First-principles data

crystal	symmetry	theory	result	lab value
monoclinic MgNb2V2O8	C2	hybrid DFT (HSE06)	highest V on-site moment magnitude within atom-centered spheres 2.14 μ_B	-
monoclinic Rb5Hg2F12	C2/m	hybrid DFT (HSE06)	highest F on-site moment magnitude within atom-centered spheres 0.48 μ_B; highest Hg on-site moment magnitude within atom-centered spheres 0.16 μ_B	-
orthorhombic FeAlO3	Pnma	hybrid DFT (HSE06)	highest Fe on-site moment magnitude within atom-centered spheres 3.96 μ_B	-
monoclinic Cs2SrFeBr6	C2/m	hybrid DFT (HSE06)	highest Fe on-site moment magnitude within atom-centered spheres 3.66 μ_B	-
monoclinic Na2CdNiF6	P21/c	hybrid DFT (HSE06)	highest Ni on-site moment magnitude within atom-centered spheres 1.76 μ_B	-
Sr5Ca3CoFe7O24	Cm	hybrid DFT (HSE06)	highest Fe on-site moment magnitude within atom-centered spheres 3.54 μ_B; highest Co on-site moment magnitude within atom-centered spheres 2.91 μ_B; highest O on-site moment magnitude within atom-centered spheres 0.11 μ_B	-
Hg3MnS2F6	P-3m1	hybrid DFT (HSE06)	highest Mn on-site moment magnitude within atom-centered spheres 2.54 μ_B	-
orthorhombic NiGeO3	Pmma	hybrid DFT (HSE06)	highest Ni on-site moment magnitude within atom-centered spheres 1.70 μ_B	-
trigonal Cs3NaMn2Cl9	P-3m1	hybrid DFT (HSE06)	highest Mn on-site moment magnitude within atom-centered spheres 4.20 μ_B	-
tetragonal Bi2ZnFeO6	P4mm	hybrid DFT (HSE06)	highest Fe on-site moment magnitude within atom-centered spheres 3.29 μ_B; highest O on-site moment magnitude within atom-centered spheres 0.29 μ_B	-
trigonal K3AgHg2F9	P-3m1	hybrid DFT (HSE06)	highest Ag on-site moment magnitude within atom-centered spheres 0.52 μ_B	-
monoclinic CrTa2O6	P21/c	hybrid DFT (HSE06)	highest Cr on-site moment magnitude within atom-centered spheres 3.12 μ_B	-
monoclinic chromium(II) iodide	C2/m	hybrid DFT (HSE06)	highest Cr on-site moment magnitude within atom-centered spheres 3.71 μ_B	CrI2 (Cmc21): ordered moment 2.95 μB (for Cr, 8 K, time-of-flight neutron powder diffraction)
tetragonal NH4PdCl3	P-4m2	hybrid DFT (HSE06)	highest Pd on-site moment magnitude within atom-centered spheres 1.00 μ_B	-
BiSnMoO6	P42nm	hybrid DFT (HSE06)	highest Mo on-site moment magnitude within atom-centered spheres 0.51 μ_B	-
monoclinic molybdenum oxytrifluoride	Cm	hybrid DFT (HSE06)	highest Mo on-site moment magnitude within atom-centered spheres 0.92 μ_B	-
trigonal BiMn2O6	P-31m	hybrid DFT (HSE06)	highest Mn on-site moment magnitude within atom-centered spheres 2.58 μ_B	-
trigonal TlCoSbF6	P3	hybrid DFT (HSE06)	highest Co on-site moment magnitude within atom-centered spheres 2.63 μ_B	-
monoclinic Ba5Cr5O14	C2/m	hybrid DFT (HSE06)	highest Cr on-site moment magnitude within atom-centered spheres 2.38 μ_B	Ba5Cr5O14 (5-layer polytype, P-3m1): ordered moment 2.1 μB (for Cr, 5 K, neutron powder diffraction)
triclinic Cu5O4(AsO4)2	P-1	hybrid DFT (HSE06)	highest Cu on-site moment magnitude within atom-centered spheres 0.74 μ_B	-
Mn2GaO4	P4122	hybrid DFT (HSE06)	highest Mn on-site moment magnitude within atom-centered spheres 4.04 μ_B	-
hexagonal AgCuFe2O4	P-6m2	hybrid DFT (HSE06)	highest Fe on-site moment magnitude within atom-centered spheres 4.05 μ_B; highest O on-site moment magnitude within atom-centered spheres 0.28 μ_B	-
monoclinic K2(AsF6)F2	C2/m	hybrid DFT (HSE06)	highest F on-site moment magnitude within atom-centered spheres 0.48 μ_B	-
monoclinic nickel ultraphosphate	P21/c	hybrid DFT (HSE06)	highest Ni on-site moment magnitude within atom-centered spheres 1.76 μ_B	-